DFT results

NiAs-type CuSn by PET-MAD-S 1.6 (machine-learned potential) => volume per atom 19 Å3/atom [experiment: volume = 19.33 Å³/atom (diffraction)]
yttrium niobium carbide (YNb₃C₃) in P-6m2, (0001) in-plane biaxial strain of +1.5% by PET-OMAD-S (machine-learned potential) (remark: doubtful: it relaxed to a cell whose proportions differ from the given one's by over 8%) => volume per atom 16 Å3/atom
platinum cobalt nickel silicide (PtCoNi₂Si₄) in Pm, under uniaxial strain of -0.8% in the [010] direction by PET-OMAD-S (machine-learned potential) => volume per atom 12 Å3/atom
lutetium lanthanum tantalum oxide (LuLaTa₂O₈) in P2 by PBEsol => volume per atom 13 Å3/atom
lead zinc telluride (Pb₃ZnTe₄) in R-3m, under 6 GPa pressure by r2SCAN => volume per atom 29 Å3/atom
O6 Pb2 Sb1 Sc1 in P4/mmm, P4/mmm atomic arrangement with 33% mixed pairs by r2SCAN => volume per atom 13 Å3/atom
yttrium scandium indium nitride (YSc₄InN₆) in Cm, (100) in-plane biaxial strain of -1% by r2SCAN => volume per atom 12 Å3/atom
calcium manganese vanadium oxide (Ca₃MnVO₆) in R-3c by PBE+U => volume per atom 12 Å3/atom